## TaTiRe2 in P2/m, -1% biaxial strain in the (001) plane
PBEsol results
calculated band gap: 0.00 eV

## AuLi2AsS4 in P-42m
WC results
calculated band gap: 0.17 eV

## Fe2Ni in P-3m1, +1.5% biaxial strain in the (10-10) plane
PBEsol results
density of states within about 0.2 eV of the Fermi energy: 1.274 states/eV per atom
mean carrier speed at the Fermi energy: 2.585 10⁵ m/s
spin polarization near the Fermi level: -58.65 %
largest single-site spin moment (m_max): 2.468 Bohr magnetons
energy relative to the unstrained structure: 4.418 meV atom⁻¹
average in-plane stress (tensile positive): 4.395 GPa

## NiAs-type MoN in P63/mmc, -2% biaxial strain in the (0001) plane
PET-OMAD-S (machine-learned potential) results
average volume per atom: 9.5 Å3/atom
observed: unstrained MoN (P63mc): volume 10.01 Å³/atom (diffraction)

## Mo6SnS8 Chevrel phase
LDA results
average volume per atom: 17.6 Å3/atom
observed: volume 18.54 Å³/atom (diffraction)

## ordered Mg0.125Zn0.875O in Cm, #8, +1% [100] uniaxial strain
PET-OMat-S+D3(BJ) (machine-learned potential) results
energy relative to the unstrained structure: 0.543 meV atom⁻¹
uniaxial stress (tension positive): 1.378 GPa

## Mg3ZnN in Pm-3m, #221
BLYP results
calculated band gap: 0.00 eV

## PbSi7C8 in P3m1, #156, P = 20 GPa
PBEsol results
average volume per atom: 10.3 Å3/atom

## Au4In7Bi in Amm2
optB88-vdW results
remark: doubtful: it includes the strain energy of another functional's geometry
heat of formation: -0.19 eV atom⁻¹

## ordered ZnSe0.5Te0.5 in P3m1, #156, -2.4% [0001] uniaxial strain
HSE06@PBE results
calculated Eg^dir: 1.426 eV
observed: unstrained ZnSe0.5Te0.5 (alloy, F-43m): band gap 2.12 eV

## FePtPd2 in Fm-3m, #225
PBEsol results
average volume per atom: 14.4 Å3/atom

## HfNbO4 in I41/a, #88
PBE results
average volume per atom: 11.3 Å3/atom

## LiRhPtBi in F-43m, #216
PBE results
average volume per atom: 17.1 Å3/atom

## ScZnGaO4 in R3m, #160
MACE-MPA-0 (machine-learned potential) results
heat of formation: -2.32 eV atom⁻¹

## Mn5FeSn2 in Amm2, #38
PBEsol results
average volume per atom: 13.2 Å3/atom

## Y2CH2 in I-4m2, #119
HSE06 results
calculated Eg^dir: 2.003 eV